Simulation summary

| Crystal | Space group | System | Theory | Remark | Result | experimental value |
|---|---|---|---|---|---|---|
| D022 VAl3 | I4/mmm | - | LDA | doubtful | mean density of states in a window of roughly ±0.2 eV centred on EF 0.204 states/eV per atom | - |
| wurtzite ZnS | - | - | GGA-PBE | - | V/N 20.1 Å^3/atom | volume = 19.81 Å³/atom (diffraction) |
| antifluorite Na₂S | - | (110) biaxial strain, ε = -3% | PBE0@PBE | - | computed band gap Eg 4.29 eV | - |
| rock salt BaS | - | (001) biaxial strain, ε = -1% | GGA-PBEsol | doubtful | CBM effective mass 0.42 mₑ | - |
| TaMoC₂ | No. 164 | - | PW91 | doubtful: it includes the strain energy of another functional's geometry | formation energy -0.12 eV/atom | - |
| C | Fd-3m | +1.6% uniaxial strain along [001] | GGA-PBE | - | directionally averaged hole effective mass (harmonic mean) 0.342 mₑ | unstrained C (diamond, Fd-3m): hole mass = 0.75 m_e (Hall effective mass) |
| Pt₅La | No. 191 | - | GGA-PBE | - | formation energy -0.75 eV/atom | - |
| defect chalcopyrite HgGa2Te4 | I-4 | - | GGA-PBEsol | - | CBM effective mass 0.08 mₑ | - |
| HfTiCN | No. 156 | - | MACE-MPA-0 (machine-learned potential) | - | C44 93.05 GPa; isotropic Poisson ratio (VRH) 0.260; isotropic aggregate VP 6.577 km/s; S-wave velocity of the polycrystalline material 3.745 km/s; elastic-constant Debye temperature TD 555.1 K | HfTiCN (alloy, Fm-3m): Poisson's ratio = 0.21 (sound velocity) |
| antifluorite Rb₂Se | No. 225 | - | rSCAN | - | CBM effective mass 0.33 mₑ | - |
| La2O2Te | I4/mmm | +1.5% biaxial strain in the (001) plane | GGA-PBEsol | - | strain energy per atom 4.635 meV atom⁻¹; mean biaxial stress (tension positive) 2.345 GPa | - |
| zinc blende BeTe | - | (001) biaxial strain, ε = +0.8% | PET-MAD-S 1.6 (machine-learned potential) | - | strain energy per atom 0.964 meV atom⁻¹; mean biaxial stress (tension positive) 0.798 GPa | - |
| Ca₂N | No. 166 | (0001) biaxial strain, ε = +0.75% | revPBE | without LO-TO splitting | highest Γ-point phonon frequency 387 cm^-1 | - |
| LaN2 | Fm-3m | - | LDA | - | formation energy 0.16 eV/atom | - |
| Heusler LuPd2In | Fm-3m | - | LAK | - | mean density of states in a window of roughly ±0.2 eV centred on EF 0.456 states/eV per atom; average band velocity magnitude at EF 7.619 10⁵ m/s | - |
| InGa3P4 | P-4m2 | - | GFN1-xTB (tight binding) | - | V/N 23.1 Å^3/atom | - |